Compound	Space group	System	lab value	Method	Remark	Result
In2Al4Sb3As3	P3m1	-	-	GGA-PBEsol	-	cell volume per atom 27.6 Å³ per atom
ScYF6	Fm-3m	-	-	DFT-LDA	-	static relative permittivity 6.8
NiHfP	P-6m2	-	-	r2SCAN meta-GGA	-	phonon-limited in-plane resistivity ρab at 300 K 43.93 μΩ-cm; c-axis resistivity due to electron-phonon scattering at 300 K 47.54 μΩ-cm; e-ph coupling constant 0.822; electron mean free path λ (300 K) 3.204 nm
α-V2O5	Pmmn	-3% biaxial strain in the (100) plane	unstrained V2O5 (Pmmn): volume 12.80 Å³/atom (292 K, diffraction)	r2SCAN+rVV10	-	cell volume per atom 11.8 Å³ per atom
ZnHgS2	Cm	-	-	BEEF-vdW	-	theoretical bandgap 0.51 eV
GaAl3Te6	P1	-	-	SevenNet-0 (machine-learned potential)	-	E_form -0.44 eV/atom
Zn3MgSeTe2S	Pm	-	-	HSE06 hybrid DFT	-	theoretical direct gap Eg,dir 1.300 eV; hole conductivity effective mass (directional harmonic mean) 0.319 m_0
Al4NiRhRu2	Pmm2	-3% uniaxial strain along [100]	-	r2SCAN+SOC	-	strain energy Es 11.02 meV/atom; axial stress under uniaxial loading (tensile positive) -9.236 GPa
K2IBr3	C2/m	-	-	mBEEF	doubtful	hole conductivity effective mass (directional harmonic mean) 3.303 m_0
Al6PtBa	P4/mmm	-	-	r2SCAN meta-GGA	-	average DOS within approximately ±0.2 eV of the Fermi level 0.281 states/eV per atom
Ba4TeO3	Pm-3m	-	-	GGA-PBEsol	-	transverse elastic wave velocity in the polycrystal 2.304 km/s; elastic Debye temperature θD 251.6 K
VGaBa2O6	Fm-3m	-	-	PET-MAD-S 1.6 (machine-learned potential)	without LO-TO splitting	top zone-centre optical mode 716 1/cm